Simulation summary

r²SCAN gives Au4CoIn2Sn intermetallic (space group Pmm2) a magnetization M of 0.25 Bohr magnetons per atom.
GGA-PBE gives ordered Ga0.8Al0.2As (space group I-4m2) (constrained to the Ga4AlP5 lattice) (remark: doubtful) a mean electronic dielectric constant ε_∞ of 11.31 and an isotropically averaged refractive index n(λ → ∞) of 3.363.
GGA-PBEsol predicts that a sheet of CdSnCl4 has a theoretical direct band gap of 3.341 eV.
MACE-MPA-0 (machine-learned potential) gives Pt2LiIn intermetallic (space group P4/mmm) (remark: without LO-TO splitting) a maximum zone-center phonon frequency (no LO-TO splitting) of 338 1/cm.
r²SCAN predicts that the titanium tantalum germanide TiTaGe2 (space group Cmmm) (at 5 GPa) (remark: doubtful) has an average Fermi velocity of 4.644 10⁵ m/s.
MACE-MPA-0 (machine-learned potential) gives Hg4SeTe3 (space group P-4m2) a formation energy from the elements of -0.19 eV atom⁻¹.
PET-MAD-S 1.6 (machine-learned potential) gives ordered Sn0.5Ge0.5O2 (space group I41md) (-1.5% isotropic strain within the (001) plane) an atomic volume of 10.5 Å³/atom.
PET-OMat-S (machine-learned potential) gives Ta2NbC3 (space group C2/c) a bulk elastic modulus of 306 GPa.
HSE06@PBE gives ordered Ge0.25Si0.75 (space group R3m) (at 0.5 GPa) a theoretical electronic band gap of 1.09 eV.
PBE+D3(BJ) predicts that Mo3ReS8 (space group P-6m2) (+1% biaxial strain in the (0001) plane) has a near-Fermi-level density of states (DOS, window half-width ≈ 0.4 eV) of 0.264 states/eV per atom, an electron spin polarization in an energy window around E_F of 17.21 %, a ΔE vs. the undeformed cell of 1.458 meV per atom and an average in-plane stress (σ_xx + σ_yy)/2 (tensile > 0) of 1.871 GPa.
LDA gives ordered Ge0.25Si0.75O2 (space group P2/m) an electron effective mass m* of 0.46 m₀.
RPBE gives BaAl4 intermetallic (space group I4/mmm) (+3% isotropic strain within the (001) plane) a near-Fermi-level density of states (DOS, window half-width ≈ 0.2 eV) of 0.316 states/eV per atom, a ΔE vs. the undeformed cell of 11.36 meV per atom and an average in-plane stress (σ_xx + σ_yy)/2 (tensile > 0) of 2.297 GPa.
GGA-PBEsol predicts that BaBiSe2Br (space group I4mm) has a formation energy from the elements of -1.05 eV atom⁻¹.
PET-OMat-S (machine-learned potential) predicts that Ni3Ag3Sn2 intermetallic (space group Pm) has an atomic volume of 17.8 Å³/atom.
LDA (VWN) gives AgCuAl (space group P3m1) (at 3 GPa) a near-Fermi-level density of states (DOS, window half-width ≈ 0.2 eV) of 0.303 states/eV per atom and an average Fermi velocity of 9.299 10⁵ m/s.
In experiments on unstrained AuBr (P42/ncm), the volume is 28.02 Å³/atom (diffraction). vdW-DF-cx gives AuBr (gold monobromide) (space group P42/ncm) (uniaxial [100] strain of -4.5%) an atomic volume of 27.4 Å³/atom.
LDA predicts that SnMoTe4 (space group P21/m) (remark: doubtful: it includes the strain energy of another functional's geometry) has a formation energy from the elements of -0.08 eV atom⁻¹.
WC predicts that PdNi2 intermetallic (space group P63/mmc) has a magnetization M of 0.50 Bohr magnetons per atom.
PBEsol+U gives GdPtHgAg intermetallic (space group F-43m) a theoretical electronic band gap of 0.00 eV.
GGA-PBEsol predicts that GeSiN2O (space group Cm) (-0.75% isotropic strain within the (100) plane) has a first-shell Ge bond distance (max.) of 1.841 angstrom and a (100) out-of-plane strain of 0.163 %.
PBE+D3(BJ) predicts that WS2 (tungsten disulphide) (space group P63/mmc) (+2% isotropic strain within the (0001) plane) has a (0001) out-of-plane strain of -0.630 %.
PET-MAD-S 1.6 (machine-learned potential) gives Sc2Zr2Al3 intermetallic (space group P6/mmm) an atomic volume of 20.1 Å³/atom.
vdW-DF predicts that AgHTa2O6 (space group R3) has a theoretical electronic band gap of 2.38 eV.
BLYP predicts that TaVO5 (space group P2/m) has a theoretical direct band gap of 1.049 eV.
Measurements on Si3N4 (P63/m) find a volume of 10.40 Å³/atom (295 K, diffraction). GGA-PBEsol predicts that beta-silicon nitride has an atomic volume of 10.5 Å³/atom.
PBE+D3(BJ) gives Al4Se3S (space group P3m1) (+3% biaxial strain in the (0001) plane, other dimensions held) a lowest ω_opt(Γ) (< 0 if imaginary) of 22.06 1/cm and a mean electronic dielectric constant ε_∞ of 6.317.
GGA-PBE gives the lead titanium tin oxide Pb2TiSnO6 (space group I4mm) (at 3 GPa) (remark: doubtful: the cell's symmetry or starting geometry may have kept it from a lower structure) an orientationally averaged effective hole mass (harmonic average) of 0.646 m₀.
AM05 gives the gallium scandium oxide GaScO3 (space group R3c) (constrained to the GaAlO3 lattice) a theoretical electronic band gap of 5.32 eV.
In experiments on CaGa2S4 (P21/c), the volume is 22.55 Å³/atom (270 K, diffraction). GGA-PBEsol gives CaGa2S4 (space group Cccm) an atomic volume of 21.3 Å³/atom.
r2SCAN+rVV10 predicts that the vanadium platinum sulfide VPt2S6 (space group C2/m) has an atomic volume of 18.4 Å³/atom.
TPSS gives MoAg (space group Cmmm) (remark: doubtful: it relaxed to a cell whose proportions differ from the given one's by over 8%) an atomic volume of 16.0 Å³/atom.
GGA-PBEsol gives ordered Hf0.5Zr0.5O2 (space group P-4m2) (+0.5% isotropic strain within the (001) plane) a lowest ω_opt(Γ) (< 0 if imaginary) of 86.83 1/cm and a mean electronic dielectric constant ε_∞ of 5.371.